PBE+D3(BJ) predicts that InAlNSb in Pm has a lattice parameter along the a axis of 5.696 Å, a b of 3.207 Å, a unit-cell parameter c of 8.678 Å, a volumetric mass density of 5.818 g/cm^3, a mean distance to the closest neighbouring atom of 2.199 Å and an angle β between the conventional lattice vectors a and c of 91.95 degrees.
DFT (LDA) gives Hg₁₁Ga₄P₄Cl₁₆ in C2/m (+2% uniaxial strain along [001]) a lattice parameter along the a axis of 12.47 Å, a b of 6.993 Å, a unit-cell parameter c of 22.18 Å, a volumetric mass density of 5.494 g/cm^3, a mean distance to the closest neighbouring atom of 2.262 Å and a shortest Ga–X distance (X in the first shell) of 2.134 Å. In experiments on Hg11Ga4P4Cl16 (C2/m), a = 12.762, b = 7.353, c = 22.04 Å (293 K, X-ray diffraction, on the paper's own axes).
DFT (PBEsol) gives ordered PbS₀.₅Se₀.₅ in R-3m (at 0.5 GPa) a lattice parameter along the a axis of 4.229 Å, a unit-cell parameter c of 20.71 Å, a volumetric mass density of 8.159 g/cm^3, a mean distance to the closest neighbouring atom of 2.971 Å, a shortest Se–X distance (X in the first shell) of 3.030 Å and a d_max from Se to its first coordination shell of 3.030 Å.
DFT (PBEsol) gives defect chalcopyrite HgGa₂Se₄ a lattice parameter along the a axis of 5.728 Å, a unit-cell parameter c of 10.81 Å, a volumetric mass density of 6.141 g/cm^3, a mean distance to the closest neighbouring atom of 2.457 Å, a shortest Ga–X distance (X in the first shell) of 2.424 Å and a d_max from Ga to its first coordination shell of 2.430 Å. Experimentally, it has a = 5.72, c = 10.762 Å (tetragonal, ordered phase) and a density of 6.18 g/cm³ (defect chalcopyrite).
DFT (PBEsol) gives CuHg₃ in Pm-3m a lattice parameter along the a axis of 4.249 Å, a volumetric mass density of 14.40 g/cm^3, a mean distance to the closest neighbouring atom of 3.005 Å and a minimum pair distance r_min around Hg sites of 3.005 Å.
DFT (PBE) predicts that HoCo₂Ga₂ in Fddd has a lattice parameter along the a axis of 5.093 Å, a b of 10.00 Å and a unit-cell parameter c of 13.05 Å.
DFT (PBE) gives MgY₄ScOs₂ in R-3m (at 3 GPa) a lattice parameter along the a axis of 4.959 Å, a unit-cell parameter c of 24.44 Å, a volumetric mass density of 7.707 g/cm^3, a mean distance to the closest neighbouring atom of 3.016 Å, a shortest Os–X distance (X in the first shell) of 3.002 Å and a d_max from Os to its first coordination shell of 3.556 Å.
PBE+U gives Ba₂Mg₂NiF₁₀ in C2/m a lattice parameter along the a axis of 18.67 Å, a b of 6.008 Å, a unit-cell parameter c of 7.929 Å and an angle β between the conventional lattice vectors a and c of 111.9 degrees.